| compound | space group | system | lab value | method | computed minimum direct band gap [eV] |
|---|---|---|---|---|---|
| GeSi5 | P3m1 | - | - | HSE06@PBE | 2.097 |
| thorite (ThSiO4) | - | (110) surface plane, 10.1 Å slab | - | HSEsol | 5.762 |
| (100)-oriented SnPbSe2 surface | #129 | 6.5 Å slab | - | SCAN | 1.055 |
| alpha-LiAlO2 | R-3m | - | - | DFT (PBEsol) | 6.270 |
| Al2CTe | - | (11-20) film, about 7 Å thick (on the ordered crystal's own axes), with Se for the outermost Te | - | HSE06 hybrid DFT | 1.668 |
| Si2N2O | - | (110)-cut slab, t ≈ 9 Å, outermost N atoms replaced with As | - | HSE06@PBE | 2.186 |
| PbCsBr3 | #62 | - | - | HSE06@PBE | 3.681 |
| CuIrRb3CsC4 | #156 | - | - | DFT (PBEsol) | 0.746 |
| (11-20)-oriented ZnGeN2 surface | #160 | 4.8 Å slab | bulk ZnGeN2 (Pna21): band gap = 3.42 eV (powder) | r2SCAN meta-GGA | 1.002 |
| hexagonal diamond (C) | - | (10-10) surface plane, 13.1 Å layer with hydrogen surface passivation | bulk C (diamond, Fd-3m): smallest direct gap = 7.02 eV (single crystal, 295 K, type IIb, optical) | revPBE | 1.928 |
| AlBN2 | P3m1 | (11-20) surface, 5.7 Å film | - | HSE06 hybrid DFT | 3.443 |
| (010)-oriented ZnBe3STeSe2 surface | #8 | 3.8 Å slab | - | HSE06@PBE | 2.980 |